DFT results

crystal	symmetry	system	theory	remark	result	measured
Bi2Se	P-3m1	-	HSE06	doubtful: it includes the strain energy of another functional's geometry	formation enthalpy -0.20 eV/atom	-
Pb$_4$Sn$_3$Te$_7$	R3m, no. 160	-	r2SCAN	-	V/N 33.8 A^3/atom	-
Cu2Sb-type MnAlGe	P4/nmm, no. 129	-2.25% biaxial strain parallel to (001)	HSE06	-	mean density of states in a window of roughly ±0.2 eV centred on E$_F$ 0.349 states/eV per atom; spin polarisation of the electronic states near the Fermi level -22.32 %; maximum atom-resolved spin moment 3.182 μ_B	unstrained MnAlGe (P4/nmm): ordered moment = 1.4 μB (powder, for Mn, neutron diffraction)
Cu$_4$ZnCdAl$_2$Te$_8$	Amm2, no. 38	-0.5% biaxial strain parallel to (001)	SevenNet-0 (machine-learned potential)	-	V/N 28.6 A^3/atom	-
LuHfNO$_2$	Imma, no. 74	-	TASK	-	calculated band-gap energy 2.17 eV	-
TiMoAs	P-62m, no. 189	-	PBEsol	-	formation enthalpy -0.66 eV/atom	-
Ti2TaNbCo12	P4/mmm	-	r²SCAN+rVV10	doubtful: it includes the strain energy of another functional's geometry	formation enthalpy -0.08 eV/atom	-
Ga$_2$AlPAs$_2$	Imm2, no. 44	-	PBEsol	-	unit-cell parameter a 3.961 Å; unit cell dimension b 3.961 Å; length of lattice vector c 16.74 Å; theoretical density 4.391 g/cc; mean nearest-neighbor separation 2.413 Å; distance from phosphorus to the closest atom in its first coordination shell 2.385 Å	-
MgCdZn2O4	R3m	+1% biaxial strain in the (11-20) plane	r2SCAN	-	conduction-band effective mass 0.21 mₑ	-
ZrMo$_2$O$_8$	P-3m1, no. 164	under 4.5 GPa	SCAN+rVV10	-	conduction-band effective mass 0.87 mₑ	-
Ti$_3$VC$_2$P$_2$	P-3m1, no. 164	+3.6% strain applied along the [0001] axis	LDA	-	mean density of states in a window of roughly ±0.4 eV centred on E$_F$ 0.462 states/eV per atom	-
CaCd$_3$Se$_2$Te$_2$	P3m1, no. 156	-	HSE06	-	calculated lowest direct band-gap energy E$_{dir}$ 1.464 eV; harmonic mean of the directional hole effective masses 0.430 mₑ	-